Calculated properties

rhombohedral Ce₄Si₃S₁₂ (space group R3c) was studied in r2SCAN, where its atomic volume equals 23 Å^3/atom. In experiments on it, the volume is 22.33 Å³/atom (diffraction).